Computed values

With PW91, we obtain for Ga2NAs (P3m1) (remark: doubtful: it includes the strain energy of another functional's geometry) a formation energy of -0.1 eV/atom. In the lab, DyFe6Ge6 (Cmcm) shows a = 8.119, b = 17.67, c = 5.119 Å (single crystal, 250 K, single-crystal X-ray diffraction, on the paper's own axes). With DFT (PBE), we obtain for DyFe6Ge6 (Cmcm) a lattice constant a of 8.167 Å, a lattice constant b of 17.69 Å and a lattice constant c of 5.112 Å. With DFT (PBEsol), we obtain for Al3GaP4 (Cm) (+2.4% uniaxial strain along [010]) (remark: without LO-TO splitting) a highest zone-center phonon of 428 cm-1. Calculations on rhombohedral Li₂TaSbO₆ (R3) with DFT (PBEsol) (remark: without LO-TO splitting) yield a highest zone-center phonon of 824 cm-1. As measured, Ga4GeO8 (C2/m) has a volume of 10.84 Å³/atom (diffraction). With DFT (r2SCAN), we obtain for α-Ga₄GeO₈ (C2/m) a volume of 11 Å³/atom. With DFT (PBE), we obtain for Co4GeSn (P-6m2) a calculated band gap of 0.0 eV. Experiment gives unstrained MgO (rocksalt, Fm-3m) a highest zone-centre phonon of 401 cm⁻¹ (powder, IR absorption). Calculations on wurtzite MgO (uniaxial [0001] strain of +0.8%) with DFT (r2SCAN) (remark: without LO-TO splitting) yield a highest zone-center phonon of 540 cm-1. Calculations on tetragonal GeSi₂ (I4/mmm) with DFT (PBEsol) yield a density of states within about 0.2 eV of the Fermi level of 0.451 states/eV per atom.